Formula	Space group	System	expt.	Functional	Remark	Result
α-Ta5Si3	-	biaxial ε_∥ = -1%, (110) plane	-	DFT-r2SCAN	-	density of states within about 0.4 eV of the Fermi energy 0.335 states/eV per atom; strain energy per atom 4.535 meV per atom; avg. in-plane stress (+ = tension) -4.645 GPa
Li1 Mn1 O4 Rh1	#74	uniaxial strain ε = +2% along [100]	-	PBE+U	-	magnetization M 0.43 μB/atom
Ge1 O4 Si1	#44	external pressure of 7.5 GPa	-	GLLB-SC	-	conduction-band effective mass 0.67 m_0
Co3Sn2S2	R-3m	no spin	-	LDA+U	-	total energy with respect to the ferromagnetically initialised solution -52.35 meV per Co atom
GeSiN2O	Cm	-2.4% biaxial strain in the (100) plane	-	HSEsol	-	computed bandgap 5.07 eV
N1 Ti1	#194	-	N1 Ti1 (Fm-3m): volume 9.51 Å³/atom (diffraction)	PET-OMAD-S (machine-learned potential)	-	V/N 9.6 Å^3/atom
Ge2 Ni3 Pd1 Si2	#6	-	-	DFT-r2SCAN	-	density of states within about 0.2 eV of the Fermi energy 0.256 states/eV per atom
Br1 Cl1 Cu1 Li1	#156	-	-	PBE+U+SOC	-	lowest zone-center optical phonon frequency (negative if imaginary) 42.55 cm-1
CrAl2B6	R-3m	-	-	DFT-PBE	-	V/N 8.1 Å^3/atom
O2 S1 Sc2	#139	-	-	DFT-r2SCAN	-	directional harmonic mean hole mass ⟨1/m_h*⟩⁻¹ 0.642 m_0
Bi2 O6 Sn1 Zn1	#146	-	-	DFT-PBEsol	-	V/N 13.4 Å^3/atom
rock-salt GeSe	#225	-	-	r²SCAN+rVV10	-	modulus of rigidity (Hill average) 49.41 GPa; Hill-averaged Young's modulus 118.6 GPa; elastic stiffness constant C11 184.0 GPa; elastic stiffness constant C12 6.82 GPa; elastic stiffness constant C44 32.73 GPa; VRH Poisson's ratio 0.200
Al1 As5 Ga4	#82	biaxial ε_∥ = -2.4%, (001) plane	-	PET-OMat-S (machine-learned potential)	-	V/N 23.1 Å^3/atom
Mg1 O4 Zn3	#160	uniaxial strain ε = -1% along [1-100]	-	DFT-PBEsol	-	strain energy per atom 0.454 meV per atom; uniaxial tensile stress (negative in compression) -1.129 GPa
Cr1 F7 K2 Mg1	#74	-	-	DFT-r2SCAN	-	magnetization M 0.27 μB/atom
Nb1 O6 Pb2 Ti1	#123	-	-	RPBE	-	density of states within about 0.2 eV of the Fermi energy 0.252 states/eV per atom; spin polarization around the Fermi energy 13.06 %; maximum site-projected spin moment 0.237 μ_B
Hf2 Mn5 Ni3 Ti2	#194	-	-	DFT-PBE	-	formation energy from the elements -0.30 eV/atom
TlSe-type InGaSe2	-	biaxial ε_∥ = -0.75%, (110) plane	-	DFT-PBEsol	-	strain energy per atom 0.716 meV per atom; avg. in-plane stress (+ = tension) -0.563 GPa
CoCuAl2	P4/mmm	-	-	RPBE	doubtful: it includes the strain energy of another functional's geometry	formation energy from the elements -0.37 eV/atom
zinc-blende AlP	#216	-	-	SCAN	-	V/N 20.4 Å^3/atom
γ-MgH2	Pbcn	started as Pca21	-	DFT-r2SCAN	-	computed E_g (direct) 4.426 eV
Bi1 K3 Mn2 O6	#70	-	-	PBE+U	-	formation energy from the elements -1.72 eV/atom
C3 Mo2 Si1 Zr2	#186	uniaxial strain ε = -3% along [0001]	-	DFT-r2SCAN	-	density of states within about 0.4 eV of the Fermi energy 0.345 states/eV per atom; strain energy per atom 10.33 meV per atom; uniaxial tensile stress (negative in compression) -8.473 GPa
C1 N1 Nb2	#123	-	-	DFT-PBE	doubtful	density of states within about 0.4 eV of the Fermi energy 0.476 states/eV per atom